Calculated properties

Formula, Space group, measured, Functional, Volume [Å³/atom]
Zr4H5, P-42m, -, r2SCAN meta-GGA, 11.9
LiTaO2, R3m, -, DFT (PBEsol), 9.5
KVBr6, I-4, -, r²SCAN+rVV10, 30.9
BaOs4Sb12, Im-3, -, r2SCAN meta-GGA, 24.4
CrO(OH), Cmc21, CrO(OH) (Pmn21): volume 7.70 Å³/atom (diffraction), r²SCAN+rVV10, 8.7
KNi3Bi5, P6mm, -, r2SCAN meta-GGA, 26.9
BiAlTe, R-3m, -, optB86b-vdW, 33.4
KInBi2, I4/mcm, -, r²SCAN+rVV10, 32.2
Na3AuS2, R-3c, volume 23.31 Å³/atom (diffraction), r²SCAN+rVV10, 22.7
Sc2ON, I41/amd, -, DFT (PBEsol), 10.9
Ca3Sb, P63/m, -, r2SCAN meta-GGA, 35.5
Bi2NbO4(AsO4), I-4, -, r2SCAN meta-GGA, 13.1
LiMgIn2, I-4m2, -, r2SCAN meta-GGA, 21.8
Rb2AgMnCl6, Fm-3m, -, r²SCAN+U+rVV10, 25.4
layered LiFeO2, -, -, r²SCAN+U, 9.2
SrPbF6, R-3, SrPbF6 (P42/mmc): volume 15.20 Å³/atom (diffraction), DFT (PBEsol), 13.6